DFT results

[HSE06@PBE] InAlP₂ in P-4m2, +1.6% (001) biaxial strain, out-of-plane dimension fixed: calculated smallest direct gap = 2.128 eV; vs observed: Al0.5In0.5P (alloy, F-43m): smallest direct gap = 2.69 eV (film, 5 K)
[HSE06@PBE] Ba₂HfZrO₆ in P4/mmm, -0.5% uniaxial strain parallel to [110]: calculated band-gap energy = 5.16 eV
[PBE] HfTi₃Si₄ in Pmmm, +3% biaxial strain parallel to (010): longest center-to-vertex distance in the Ti coordination polyhedron = 2.904 Å, ε⊥ (normal to the (010) plane) = -4.806 %
[r2SCAN] Ge₃Si in P-4m2 (remark: doubtful: it includes the strain energy of another functional's geometry): enthalpy of formation = 0.01 eV per atom
[optB88-vdW] MoPt in P-3m1: electronic DOS in a window of about ±0.2 eV centered on the Fermi energy = 1.072 states/eV per atom
[optB88-vdW] NbTiWSi₆ in P2: atomic volume = 14.4 Å3/atom
[r²SCAN+D4] Bi₂Se in P-3m1: atomic volume = 31.2 Å3/atom
[PBEsol+D3(BJ)] Zn₂SSe in P3m1: enthalpy of formation = -0.67 eV per atom
[PBEsol] Cd2ZnTe3 in P3m1: atomic volume = 32.1 Å3/atom
[PBEsol] Cs₂TiF₆ in P-3m1 (remark: without LO-TO splitting): highest Γ-point phonon frequency = 577 1/cm
[r2SCAN] L12 Pd₃Pt in Pm-3m: atomic volume = 15.0 Å3/atom
[PBEsol] CoPt in Pm-3m: net spin moment = 1.16 Bohr magnetons per atom; vs observed: CoPt (CuAu type, P4/mmm): saturation moment per atom = 1 μB (0 K, ordered state)
[PBEsol] spinel CoCr₂O₄, -2.4% biaxial strain parallel to (001): net spin moment = 1.27 Bohr magnetons per atom; vs observed: unstrained CoCr2O4 (spinel, Fd-3m): saturation moment per atom = 0.0257 μB (0 K)
[PBEsol] Mg₂Zn₂SSe₃ in P3m1: atomic volume = 23.4 Å3/atom
[PBE+D3] Ge₃Si₃N₈ in Cc, +2% biaxial strain parallel to (100) (remark: doubtful): mh* (harmonic average over directions) = 1.596 m₀
[PET-OMAD-S (machine-learned potential)] ε-Ag3Sn in Pmmn, +1.6% biaxial strain in the (001) plane: E_strain = 2.263 meV/atom, mean in-plane stress σ∥ (positive = tensile) = 1.305 GPa
[PBE] Ta₆V₃Fe₃B₂ in Imm2: enthalpy of formation = -0.27 eV per atom
[PBEsol] Cu₂CdSnO₄ in C2/m, -2% biaxial strain parallel to (001): E_strain = 8.437 meV/atom, mean in-plane stress σ∥ (positive = tensile) = -4.490 GPa
[PBEsol] half-Heusler GdPtSb: max. atomic spin moment ms = 6.943 μB
[PET-MAD-S 1.6 (machine-learned potential)] AuLi₂F₃ in I4/mmm (remark: doubtful: it relaxed to a cell whose proportions differ from the given one's by over 8%): enthalpy of formation = -2.05 eV per atom
[r2SCAN] Hg₂Zn₂S₃Se in P3m1: a = 4.034 Å, unit-cell parameter c = 13.37 Å, ρ = 6.231 g/cm³, ⟨dNN⟩ = 2.441 Å
[EAM (force field)] Co₂NiPt in I4/mmm (remark: without LO-TO splitting): highest Γ-point phonon frequency = 280 1/cm
[PBE+D3(BJ)] ZrPtS₄ in P2/m (remark: without LO-TO splitting): highest Γ-point phonon frequency = 342 1/cm
[PBEsol] Sr₃HfTi₂O₉ in P4/mmm: CBM effective mass = 0.61 m₀